Computed values

InNNb3 (Cmcm, no. 63) by PET-MAD-S 1.6 (machine-learned potential) => atomic volume 16.1 A^3/atom
Nb2Re7 (P-3m1, no. 164) by DFT (PBEsol) => atomic volume 15.2 A^3/atom
Pt3TiTeSe7 (Cm) by BEEF-vdW (remark: doubtful: it relaxed to a cell whose proportions differ from the given one's by over 8%) => atomic volume 25.4 A^3/atom
AlNi5 (Cmmm) by SevenNet-0 (machine-learned potential) => atomic volume 11.1 A^3/atom
SiF4 (C2/c) by HSE06+D3 (remark: doubtful: two programs disagree under rVV10) => atomic volume 15.1 A^3/atom; vs experimental value: SiF4 (I-43m): volume = 15.83 Å³/atom (diffraction)
AlCNbTi (P-3m1, no. 164), P-3m1 order with 0% unlike pairs by DFT (PBEsol) => atomic volume 14.0 A^3/atom
PbS3Zr (Pm-3m, no. 221) by SCAN+rVV10 => atomic volume 24.6 A^3/atom; vs experimental value: PbS3Zr (Pnma): volume = 23.63 Å³/atom (diffraction)
In5ZnZr4 (P4/mmm, no. 123) by HSE06 hybrid DFT => atomic volume 21.6 A^3/atom
Mn2CoInN (P4/mmm) by DFT (PBEsol) => atomic volume 11.2 A^3/atom
HgI4Nb (C2/m, no. 12) by vdW-DF-cx (remark: doubtful: it relaxed to a cell whose proportions differ from the given one's by over 8%) => atomic volume 33.7 A^3/atom
ordered AlSb0.5P0.5 (I-42d, no. 122), at 1 GPa by DFT (PBEsol) => atomic volume 25.3 A^3/atom
CoNbSi (Imma, no. 74) by r2SCAN meta-GGA => atomic volume 12.8 A^3/atom